Simulation summary

- B2 CoAl [Pm-3m], -2% uniaxial strain along [001]: optB86b-vdW volume 11.3 Å³ per atom
- frankdicksonite (barium difluoride): PET-OMAD-S (machine-learned potential) (remark: without LO-TO splitting) top optical phonon 236 cm⁻¹ [measured: highest zone-centre phonon = 240.9 cm⁻¹ (fluorite, single crystal, 300 K, Raman spectroscopy)]
- YSeH [P-6m2]: GGA-PBEsol bulk modulus 91 GPa
- rock-salt cadmium(II) selenide: AM05 volume 22.6 Å³ per atom [measured: CdSe (P63mc): volume = 28.05 Å³/atom (diffraction)]
- Al3NAs2 [I-4m2]: GGA-PBEsol (remark: without LO-TO splitting) top optical phonon 486 cm⁻¹
- tungsten titanium carbide (WTiC) [R3m]: PW91 density of states within about 0.2 eV of the Fermi level 0.691 states/eV per atom, mean Fermi velocity 2.673 10⁵ m/s
- D022 vanadium trialuminide, uniaxially strained by +4.5% along [110], zero transverse strain: LDA mean Fermi velocity 2.079 10⁵ m/s, energy relative to the unstrained cell 25.20 meV/atom, uniaxial stress, positive in tension 12.03 GPa
- dipotassium telluride [Fm-3m], external pressure of 3 GPa: GGA-PBEsol bulk modulus 27 GPa
- zinc-blende gallium monophosphide [F-43m]: PBE+D4 computed smallest direct gap 1.889 eV [measured: smallest direct gap = 2.78 eV (zincblende, 300 K, at zone centre)]
- alpha-ThSi2-type lanthanum disilicide: GGA-PBEsol lowest optical phonon at the zone centre (negative if imaginary) 112.8 cm⁻¹
- NbPt2 intermetallic [Immm]: PET-OMAD-S (machine-learned potential) shear modulus (Hill average) 105.4 GPa, Young's modulus (Hill average) 275.6 GPa, Poisson's ratio (Hill average) 0.307, longitudinal speed of sound in a polycrystal 4.688 km/s, transverse speed of sound in a polycrystal 2.475 km/s, elastic Debye temperature 330.2 K
- magnesium nickel silver antimonide (Mg4Ni3AgSb4) [P-43m]: GGA-PBEsol transverse speed of sound in a polycrystal 2.652 km/s, elastic Debye temperature 329.0 K
- AlPb intermetallic [P4/mmm]: PET-OMAD-S (machine-learned potential) volume 24.1 Å³ per atom
- antiperovskite Ca3NSb, uniaxial strain ε = +1.6% along [001]: PET-OMAD-S (machine-learned potential) energy relative to the unstrained cell 2.093 meV/atom, uniaxial stress, positive in tension 1.866 GPa
- lonsdaleite elemental silicon, (0001) in-plane biaxial strain of +3%: r²SCAN lattice constant a 3.945 Å, lattice constant c 6.284 Å, density 2.203 g/cm³, mean distance to the nearest neighbour 2.377 Å, shortest distance from Si to its first shell of neighbours 2.377 Å, longest distance from Si to its first shell of neighbours 2.402 Å [measured: unstrained Si (cubic, Fd-3m): density = 2.33 g/cm³ (298 K); unstrained Si (δ-Si, α-La type, P63/mmc): a = 3.8, c = 6.28 Å (decompressed from β-Si)]
- RuRhAgCu intermetallic [F-43m]: LDA net moment 0.00 μB per atom
- strontium calcium magnesium antimonide (SrCaMg4Sb4) [C2/m]: PET-OMAD-S (machine-learned potential) shear modulus (Hill average) 25.73 GPa, Young's modulus (Hill average) 63.73 GPa, highest zone-centre vibration of the computed cell 274.3 cm⁻¹, energy of mixing from CaMg2Sb2 and SrMg2Sb2 in the P-3m1 structure 3.348 meV/atom, Poisson's ratio (Hill average) 0.238, longitudinal speed of sound in a polycrystal 4.259 km/s
- TiGeO4 [Cmmm]: HSE computed smallest direct gap 2.937 eV
- Mg2H3F [Imma]: GGA-PBEsol energy of formation -1.03 eV per atom
- half-Heusler MgCuSb: PET-OMAD-S (machine-learned potential) shear modulus (Hill average) 36.76 GPa, Young's modulus (Hill average) 93.51 GPa, elastic constant C11 104.9 GPa, elastic constant C12 50.00 GPa, elastic constant C44 44.69 GPa, Poisson's ratio (Hill average) 0.272
- rock-salt TaC [Fm-3m], -0.5% biaxial strain in the (001) plane: GGA-PBEsol lowest optical phonon at the zone centre (negative if imaginary) 558.6 cm⁻¹, resistivity from phonons at 300 K (in the basal plane) 13.91 μΩ cm, resistivity from phonons at 300 K (along c) 15.18 μΩ cm, electron-phonon coupling constant λ 0.741, electrons' mean free path at 300 K 4.955 nm [measured: unstrained TaC (NaCl type, Fm-3m): resistivity = 30 μΩ cm; unstrained TaC (fcc, Fm-3m): resistivity = 30 μΩ cm (293 K); unstrained TaC (rock salt, Fm-3m): electron–phonon coupling constant = 0.65 (powder, by McMillan's formula, specific heat and Tc with McMillan formula)]
- BePbSnSe3 [P3m1]: GGA-PBEsol (remark: doubtful: the cell is unstable against strain in DFT) elastic constant C11 28.92 GPa, elastic constant C12 63.23 GPa, elastic constant C13 8.37 GPa, elastic constant C33 11.35 GPa, elastic constant C44 -18.34 GPa
- body-centered cubic columbium: GGA-PBEsol lattice constant a 3.274 Å, density 8.791 g/cm³, mean distance to the nearest neighbour 2.836 Å, shortest distance from Nb to its first shell of neighbours 2.836 Å, longest distance from Nb to its first shell of neighbours 2.836 Å [measured: a = 3.3 Å (293 K, X-ray diffraction), density = 8.57 g/cm³ (bc cubic, 293 K)]
- rubidium scandium sulfide (RbScS2) [R-3m]: PBEsol on HSE06 bands with spin–orbit coupling electron mobility at 300 K (mean over directions) 36.62 cm²/(V s), electron mobility at 300 K (in the basal plane) 41.05 cm²/(V s), electron mobility at 300 K (along c) 27.77 cm²/(V s)